r2SCAN run on RuSc₄Te (P2₁/m, #11) finished: mean atomic volume = 22.1 Å³/atom
r2SCAN run on Li2YScAg2In2 (P-4m2) finished: mean atomic volume = 19.3 Å³/atom
r2SCAN run on Cu₃Mn₄Y₂C₃ (C2/c, #15) finished: mean atomic volume = 12.9 Å³/atom
r2SCAN+U+rVV10 run on FePtCl₆·6H₂O (P1̄, #2) finished: mean atomic volume = 12.5 Å³/atom; vs experimental value: FeH12PtCl6O6 (R-3): volume 13.31 Å³/atom (293 K, diffraction)
r2SCAN run on GaIn₄Ag₇ (C2/m, #12) finished: mean atomic volume = 19.6 Å³/atom
r2SCAN+rVV10 run on KRbSiSe₂S (C2/m, #12) finished: mean atomic volume = 30.5 Å³/atom
r2SCAN run on GaAu₃Ba₆ (P2₁/m, #11) finished: mean atomic volume = 42.1 Å³/atom
r2SCAN run on HfNiPd (I4mm) finished: mean atomic volume = 15.4 Å³/atom
r2SCAN+rVV10 run on PuLiFr₂Br₆ (Fm3̄m, #225) finished: mean atomic volume = 34.5 Å³/atom
r2SCAN run on V6CrAl (Amm2) finished: mean atomic volume = 13.2 Å³/atom
r2SCAN run on PbLaPaO2 (I4mm) finished: mean atomic volume = 21.3 Å³/atom
r2SCAN run on Ba2Mg12Zn5 (R-3m) finished: mean atomic volume = 23.3 Å³/atom
r2SCAN+U run on BaLa3Ni2O8 (Amm2) finished: mean atomic volume = 13.7 Å³/atom
r2SCAN+rVV10 run on NiTaS₃ (P2₁/m, #11) finished: mean atomic volume = 18.9 Å³/atom
r2SCAN run on GaSO₅H (C2/c, #15) finished: mean atomic volume = 10.1 Å³/atom
r2SCAN run on Sn₂Cr₃V₃ (R32, #155) finished: mean atomic volume = 16.3 Å³/atom
r2SCAN+U+rVV10 run on VRb₂I₂Cl₄ (I4/mmm, #139) finished: mean atomic volume = 31.1 Å³/atom
r2SCAN run on IrAcK₂O₆ (C2/m, #12) finished: mean atomic volume = 16.1 Å³/atom
r2SCAN run on W₂EuCsO₈ (C2/c, #15) finished: mean atomic volume = 14.1 Å³/atom
r2SCAN+rVV10 run on Li6USe6 (R-3m) finished: mean atomic volume = 24.9 Å³/atom
r2SCAN run on Ir₂BaP₂ (P3₂21, #154) finished: mean atomic volume = 19.6 Å³/atom; vs experimental value: Ir2BaP2 (I4/mmm): volume 19.58 Å³/atom (diffraction)
r2SCAN run on Ir₄TaCe₂Si₃ (P4̄m2, #115) finished: mean atomic volume = 17.7 Å³/atom
r2SCAN+rVV10 run on Pd₃CaSr₂Sb₄ (P4̄m2, #115) finished: mean atomic volume = 25.2 Å³/atom
r2SCAN run on EuRb₂F₄ (I4/mmm, #139) finished: mean atomic volume = 22.6 Å³/atom
r2SCAN run on CoMn₃Nb₂ (P6₃/mmc, #194) finished: mean atomic volume = 14.0 Å³/atom
r2SCAN run on CuNiFe2Cr8S16 (R3m) finished: mean atomic volume = 17.3 Å³/atom
r2SCAN+rVV10 run on YLaBa₂Se₄ (P2/m, #10) finished: mean atomic volume = 30.1 Å³/atom
r2SCAN+rVV10 run on Sr3InN (C2/m) finished: mean atomic volume = 33.0 Å³/atom
r2SCAN run on Ag₂Pd₃Y₃ (P6₃/mcm, #193) finished: mean atomic volume = 21.5 Å³/atom
r2SCAN+U+rVV10 run on FeAgLiBr₅ (C2/c, #15) finished: mean atomic volume = 28.0 Å³/atom
r2SCAN run on GaTiPt₂ (I4/mmm, #139) finished: mean atomic volume = 15.0 Å³/atom
r2SCAN run on Ir₂MnV (Pmm2, #25) finished: mean atomic volume = 13.6 Å³/atom